DFT results

| Compound | Space group | Case | Functional | Remark | Result | observed |
|---|---|---|---|---|---|---|
| ScBN2 | Amm2 | - | rVV10 | - | density of states within about 0.4 eV of the Fermi energy 0.229 states/eV per atom | - |
| La2YScO6 | Amm2 | - | LDA | - | electron effective mass 0.98 m0 | - |
| HfSnSSe3 | P3m1 | +3% (0001) biaxial strain, out-of-plane dimension fixed | PBE+D3(BJ) | - | average nearest-neighbor distance ⟨dNN⟩ 2.680 angstrom; smallest first-neighbour distance of sulfur 2.578 angstrom; maximum distance from S to its first-shell neighbors 2.578 angstrom | - |
| beta-BiI | C2/m | - | r2SCAN+D3(BJ) | - | electron effective mass 0.20 m0 | electron mass 0.15 m_e (2.6e+18 carriers per cm³, in the basal plane, Shubnikov-de Haas cyclotron mass) |
| Sn3Bi2 | Pn-3m | at 1 GPa | PBEsol | doubtful: the k-mesh, or the interpolation on it, may be too coarse | density of states within about 0.2 eV of the Fermi energy 0.302 states/eV per atom | - |
| orthorhombic InS | Pnnm | - | PBEsol | - | a 4.383 angstrom; cell parameter along the b axis 10.68 angstrom; unit cell dimension c 3.949 angstrom; volumetric mass density 5.279 g/cm3; average nearest-neighbor distance ⟨dNN⟩ 2.516 angstrom | a = 4.451, b = 10.65, c = 3.946 Å (orthorhombic, single crystal, 275 K, single-crystal X-ray diffraction, on the paper's own axes), density 5.2 g/cm³ (orthorhombic, 298 K) |
| beta-brass (ZnCu) | Pm-3m | - | PET-OMat-S (machine-learned potential) | - | volume per atom 13.0 Å³ per atom | volume 12.77 Å³/atom (diffraction) |
| VN | P6_3mc | fixed MoN cell | PBE | - | density of states within about 0.4 eV of the Fermi energy 0.583 states/eV per atom | - |
| ordered Sc0.5In0.5N | Pmn2_1 | +2.4% [001] uniaxial strain, lateral dimensions fixed | r2SCAN | doubtful | hole conductivity effective mass (directional harmonic mean) 1.038 m0 | - |
| TiB | P4/mmm | - | PET-OMat-S (machine-learned potential) | - | volume per atom 10.7 Å³ per atom | TiB (Pnma): volume 10.67 Å³/atom (diffraction) |
| KScTi2O6 | Amm2 | - | PBE | - | volume per atom 12.3 Å³ per atom | - |
| ordered GaTe0.5Se0.5 | P6_3mc | - | GW (G₀W₀@PBE) | doubtful: the step to a band edge, which was taken from another method's bands, may not hold here | computed electronic band gap 0.85 eV | GaTe0.5Se0.5 (alloy, monoclinic, C2/m): band gap 1.8 eV (nanostructure, photoluminescence) |
| ThB12 | Fm-3m | P = 5 GPa | vdW-DF-cx | - | volume per atom 8.3 Å³ per atom | - |
| Ta2CuAl | Pmmm | - | revPBE | doubtful | average band velocity magnitude at EF 3.742 10⁵ m/s | - |
| B2 RhAl | - | P = 2.5 GPa | r2SCAN | - | density of states within about 0.2 eV of the Fermi energy 0.229 states/eV per atom; average band velocity magnitude at EF 6.235 10⁵ m/s; ħω_p (directional average) 4.981 eV; ρ × λ (directional average) 17.52 10⁻¹⁶ Ω m² | - |
| GeSn2N4 | P21/m | +5.4% shear strain between [100] and [010] | PBEsol | without LO-TO splitting | highest optical phonon frequency at Γ 831 1/cm | - |
| ordered Ge0.5Sn0.5Cl2 | C2/m | - | HSE06 | - | computed electronic band gap 3.25 eV | - |
| CrFe3 | R-3m | - | r2SCAN | not the ground state; doubtful: it includes the strain energy of another functional's geometry | ΔHf 0.35 eV atom⁻¹ | - |
| AlScO3 | Pm-3m | - | vdW-DF | - | volume per atom 10.0 Å³ per atom | AlScO3 (Pnma): volume 9.30 Å³/atom (diffraction) |
| ordered Ni2Ge0.5Si0.5 | Pmmn | -0.8% [010] uniaxial strain | PBE | - | maximum distance from Ni to its first-shell neighbors 2.726 angstrom; strain averaged over the two transverse directions 0.168 % | - |
| PtRh2Ni3Al6 | Pmm2 | - | SevenNet-0 (machine-learned potential) | doubtful: it relaxed to a cell whose proportions differ from the given one's by over 8% | compression modulus 162 GPa | - |
| TaMoW2 | Pmmm | - | vdW-DF | - | ΔHf -0.11 eV atom⁻¹ | - |
| MgCdGa4O8 | F-43m | - | PBEsol | - | volume per atom 11.0 Å³ per atom | - |
| SrMn2SbBi | P3m1 | - | LDA | - | maximum spin magnetic moment on a single atom 3.368 μ_B | - |
| SnIn2Te4 | - | 2D form | PBE | - | density of states within about 0.2 eV of the Fermi energy 0.252 states/eV per atom | - |
| InGaSe2 | - | sheet | PBEsol | - | a 3.862 angstrom; average nearest-neighbor distance ⟨dNN⟩ 2.554 angstrom; thickness between the outermost atoms 5.095 angstrom; smallest first-neighbour distance of indium 2.602 angstrom; maximum distance from In to its first-shell neighbors 2.608 angstrom | - |
| In5GaTe2Se4 | P3m1 | +1.5% [11-20] uniaxial strain | PBE+D3 | doubtful: the gap is so narrow that the bands may be crossed or inverted | computed lowest direct band-gap energy E_dir 0.169 eV | - |
| WSTe | P63mc | - | PBE | - | computed electronic band gap 0.46 eV | - |
| Zr2Nb3N5 | R-3m | at 20 GPa | PBEsol | doubtful | unit cell dimension c 37.61 angstrom | - |
| SnSiO4 | C2221 | - | r2SCAN | - | volume per atom 16.1 Å³ per atom | - |
| ordered InP0.6As0.4 | R3m | - | AM05 | doubtful: it includes the strain energy of another functional's geometry | ΔHf -0.20 eV atom⁻¹ | - |
| Al2NP | P-6m2 | - | MACE-MPA-0+D3(BJ) (machine-learned potential) | doubtful: the cell is unstable against strain in DFT | elastic tensor component C11 203.2 GPa; elastic tensor component C12 241.2 GPa; elastic tensor component C13 15.67 GPa; elastic tensor component C33 117.3 GPa; elastic tensor component C44 21.41 GPa | - |